- Rb2SeO4 (space group Pnma): Boltzmann equation in r2SCAN average phonon linewidth-to-frequency ratio at 300 K from the Boltzmann transport equation with r2SCAN 26.70 %
- CaLaFeSbO₆ (space group P2₁, No. 4): HSE06, on the structure from r2SCAN+U, of the electrons alone, at long wavelengths index of refraction (n) 2.006, birefringence 0.019
- alpha-silver gallate: DFT-HSE06 cell volume per atom 12 Å³/atom [expt.: AgGaO2 (Pna21): volume = 13.59 Å³/atom (293 K, diffraction)]
- ThOs₂Si₂ (space group I4/mmm, No. 139): rev-vdW-DF2 formation enthalpy -0.7 eV/atom
- Mg₂NiIr₅B₂ (space group P4/mbm, No. 127): DFT-r2SCAN density 14.33 g/cm^3, E_hull (compound itself excluded from the hull) -22 meV atom⁻¹, atomization energy per atom 6.04 eV/atom, total density of states (TDOS) at E_F 0.37 per eV per atom
- MgPd₇Au₄ (space group P4/mmm, No. 123): DFT-r2SCAN (remark: the magnetic order is undecided) magnetization M 0.0 Bohr magnetons per atom
- andalusite (Al₂SiO₅), temperature: 300, mass of: Al, mass: 69.7: Boltzmann equation in r2SCAN, with Al's mass set to 69.7 relative coherence contribution to the lattice thermal conductivity at 300 K (BTE, r2SCAN, one element's mass changed) 4.84 %, r2SCAN BTE 4ph share of heat-carrying phonon scattering at T = 300 K with mass substitution on one element 7.2 %, Λ_50 at 300 K (phonon BTE, r2SCAN, mass of one element changed) 89.0 nm, r2SCAN phonon thermal conductivity in the a direction at 300 K from Boltzmann transport theory with one element's mass artificially altered 7.51 W/m·K, r2SCAN lattice thermal conductivity κ_lat in the b direction at 300 K from the Boltzmann transport equation with one element's mass altered 11.36 W/m·K, κ_ph ∥ c (300 K, phonon BTE, DFT-r2SCAN, modified mass for one element) 12.53 W/m·K
- stannite Cu₂ZnSiTe₄ (space group I-42m, No. 121): DFT-r2SCAN (remark: without LO-TO splitting) ω_max(Γ) 347 cm-1
- alpha-germanium(II) selenide (space group Pnma, No. 62): Boltzmann equation in r2SCAN+D4 relative coherence contribution to the lattice thermal conductivity at 300 K (BTE, r2SCAN) 2.00 %, average lattice thermal conductivity at 300 K from the Boltzmann transport equation with r2SCAN 4.88 W/m·K, mean phonon Γ/ω (r2SCAN+vdW, 300 K) 0.9 %, worst-direction phonon thermal conductivity k_ph at 300 K (Boltzmann transport, r2SCAN) 1.46 W/m·K, lattice thermal conductivity anisotropy κ_max/κ_min at 300 K (dispersion-corrected r2SCAN) 6.44 [expt.: thermal conductivity = 2.5 W/(m K) (300 K)]
- Sr₄Os₆O₁₉ (space group I23, No. 197): DFT-r2SCAN density 7.65 g/cm^3, E_hull (compound itself excluded from the hull) -13 meV atom⁻¹, atomization energy per atom 5.60 eV/atom
- olivine lithium magnesium orthophosphate: r2SCAN+rVV10 formation enthalpy -2.8 eV/atom
- Sr4N2Cl5 (space group Immm), (011) surface: r2SCAN+rVV10 surface energy 0.4 J m-2
- VMnCoGa (space group P-43m, No. 215): DFT-r2SCAN K_0 96 GPa
- β-hafnium metal: DFT-r2SCAN magnetization M 0.0 Bohr magnetons per atom
- FeB-type hafnium monosilicide (space group Pnma, No. 62): linear response in r2SCAN λ_e-ph 0.14
- BaSn2S3 (space group P21/m): DFT-HSE06 calculated minimum direct energy gap 1.85 eV
- Sr₂MnHfO₆ (space group I4/m, No. 87), temperature: 300: DFT-HSE06 (remark: without scattering by spins) κ_L along the highest-κ_L direction (BTE, HSE06, 300 K) 4.28 W/m·K, κ_L,avg (300 K, isotopically pure, BTE, HSE06) 3.97 W/m·K, BTE-calculated a-axis lattice thermal conductivity κ_L at T = 300 K at the HSE06 level 3.80 W/m·K, HSE06-BTE κ_l ∥ b at 300 K 3.80 W/m·K, c-axis lattice thermal conductivity at 300 K from the Boltzmann transport equation with HSE06 4.28 W/m·K
- La₃YS₆ (space group R-3, No. 148): r2SCAN+rVV10 density 4.03 g/cm^3, E_hull (compound itself excluded from the hull) 64 meV atom⁻¹, atomization energy per atom 6.00 eV/atom
- HfVAs (space group Pnma, No. 62): DFT-r2SCAN shear modulus 98 GPa, modulus of elasticity in tension 238 GPa
- AlSiCN (space group P3m1, No. 156), temperature: 300: Boltzmann equation in PBEsol average phonon thermal conductivity at 300 K from Boltzmann transport with the PBEsol functional 288.12 W/m·K, lattice thermal conductivity along the least conductive direction at 300 K (BTE, PBEsol) 218.40 W/m·K, PBEsol-BTE phonon thermal conductivity anisotropy factor (maximum/minimum) at T = 300 K 1.48, average phonon linewidth-to-frequency ratio at 300 K from the Boltzmann transport equation with PBEsol 0.20 %, interband tunnelling share of κ_lat at 300 K (Boltzmann equation, PBEsol functional) 0.02 %
- AgScO2 (space group P63/mmc), temperature: 300, bands: hse06, carriers: holes, doping: 19: AMSET (r2SCAN's bands fitted to HSE06's, with spin-orbit coupling) relative contribution of polar optical phonons to hole scattering in the pure crystal at 300 K 74 %, Fröhlich scattering rate for holes in the pristine material at 300 K 41.1 per ps, thermoelectric power from AMSET for 10¹⁹ holes/cm³ at 300 K 505 μV K⁻¹
- NaGd₄S₅ (space group R-3m, No. 166): DFT-r2SCAN magnetization M 0.0 Bohr magnetons per atom
- BiCuMg30O32 (space group P4/mmm): DFT-HSE06 calculated electronic band gap 3.5 eV
- Rb₃InSb₂ (space group Ibam, No. 72): DFT-r2SCAN K_0 13 GPa
- Ta3Mo3N4 (space group P4mm): r2SCAN+rVV10 width of the photon-energy range with indefinite permittivity 0.15 eV, CIELAB chroma 4, lightness L* 77, a* 0.00, yellowness (b*) 4, minimum ħω_p over polarizations 1.27 eV
- Tb₂OSeF₂ (space group P6₃/m, No. 176): DFT-r2SCAN maximum M_2 (longitudinal acoustic mode) 1.45 10⁻¹⁵ s³/kg, max. Brillouin FOM (n⁷p²/ρv) 61.0 10⁻⁹ m² s/kg, orientation-averaged dn/dp 3.63 10⁻³ per GPa, largest stress-optical coefficient 1.54 per TPa
- tetragonal tungsten silicide(110) surface (space group I4/mmm, No. 139): DFT-r2SCAN surface energy 2.4 J m-2
- Cu₃MgV₄O₁₄ (space group P1, No. 1): r2SCAN+U (remark: without scattering by spins) a-axis lattice thermal conductivity κ_lat at 300 K (r2SCAN+U, phonon BTE) 1.48 W/m·K, lattice thermal conductivity along the b axis at 300 K (BTE, r2SCAN+U) 1.49 W/m·K, lattice thermal conductivity along the c axis at 300 K (BTE, r2SCAN+U) 1.85 W/m·K, phonon thermal conductivity κ_ph in the direction where it is highest, from the Boltzmann equation with r2SCAN+U at 300 K 1.86 W/m·K, orientation-averaged κ_ph at 300 K with all elements monoisotopic (Boltzmann transport, r2SCAN with a Hubbard U correction) 1.55 W/m·K
- Y₃NbO (space group Pm-3m, No. 221): r2SCAN+rVV10 cell volume per atom 21 Å³/atom
- ordered In₀.₇₅Al₀.₂₅As (space group P-43m, No. 215): G0W0 with spin-orbit coupling calculated electronic band gap 1.0 eV
- SrCd3O4 (space group Cmmm), gap: HSE06, wavelength: 589, thickness: 500: an independent-particle absorption spectrum (r2SCAN, shifted to HSE06's gap) calculated offset of the absorption edge above E_g 0.81 eV, index of refraction at 589 nm 2.33, birefringence at a wavelength of 589 nm 0.015
- Ba₃Ag₂ (space group I4/mmm, No. 139): r2SCAN+rVV10 shear modulus 10 GPa, modulus of elasticity in tension 25 GPa